Task: estimate the r²SCAN+D3(BJ) result for neutral W on the Mo site (site 1 of 2) in Mo3WS8 in Imm2 (24-atom cell).
Answer: computed width of the largest electronic gap close to EF 0.994 eV and computed highest occupied to lowest unoccupied eigenvalue gap 0.994 eV

Task: estimate the PBE+D3(BJ) result for a neutral I vacancy defect in a sheet of BaBrI (36-atom cell).
Answer: computed width of the largest electronic gap close to EF 3.265 eV and computed highest occupied to lowest unoccupied eigenvalue gap 0.638 eV

Q: What does HSE06@PBE give for GaAlPSb in Pmm2?
A: The computed width of the largest electronic gap close to EF is 0.877 eV and the computed highest occupied to lowest unoccupied eigenvalue gap is 0.877 eV.

Q: What does HSE06@PBE give for a neutral Se vacancy defect (site 1 of 3) in Mo4S5Se3 in P3m1 (36-atom cell)?
A: The computed width of the largest electronic gap close to EF is 0.841 eV and the computed highest occupied to lowest unoccupied eigenvalue gap is 0.841 eV.

Q: What does vdW-DF2 give for Al2PAs in R3m?
A: The computed width of the largest electronic gap close to EF is 1.627 eV and the computed highest occupied to lowest unoccupied eigenvalue gap is 1.627 eV.

Task: estimate the DFT (PBEsol) result for YInO3 (yttrium indium oxide) in R32.
Answer: computed width of the largest electronic gap close to EF 2.600 eV and computed highest occupied to lowest unoccupied eigenvalue gap 2.600 eV
In experiments on YInO3 (P63cm), the band gap is 3.8 eV (powder, diffuse reflectance edge).

Q: What does PBE+D3 give for a neutral O vacancy (next to 1 Mg and 3 Zn) in MgZnO2 in P3m1 (under -4.5% of biaxial strain in the (0001) plane, 36-atom cell)?
A: The computed width of the largest electronic gap close to EF is 2.483 eV and the computed highest occupied to lowest unoccupied eigenvalue gap is 2.483 eV.
Experimentally, MgZnO2 (alloy, P63mc) has a band gap of 4.5 eV (film).

Q: What does DFT (PBEsol) give for a neutral S interstitial in HfZr2SnS8 in C2/m (24-atom cell)?
A: The computed width of the largest electronic gap close to EF is 0.303 eV and the computed highest occupied to lowest unoccupied eigenvalue gap is 0.303 eV.

Task: estimate the DFT (PBEsol) result for a Zn atom occupying an Al lattice site in 2H-aluminum nitride (12.5% Zn).
Answer: computed width of the largest electronic gap close to EF 3.453 eV and computed highest occupied to lowest unoccupied eigenvalue gap 0.000 eV
As measured, undoped AlN (2H, P63mc) has a band gap of 6.2 eV (direct).

Q: What does LAK give for InSc2AlN4 in P-4m2?
A: The computed width of the largest electronic gap close to EF is 2.451 eV and the computed highest occupied to lowest unoccupied eigenvalue gap is 2.451 eV.

Task: estimate the DFT (PBE) result for W2S3Te in Imm2.
Answer: computed width of the largest electronic gap close to EF 0.417 eV and computed highest occupied to lowest unoccupied eigenvalue gap 0.417 eV

Q: What does DFT (PBE) give for a Si atom occupying an In lattice site in InGaAl2O6 in R3 (1 in 4)?
A: The computed width of the largest electronic gap close to EF is 2.874 eV and the computed highest occupied to lowest unoccupied eigenvalue gap is 0.000 eV.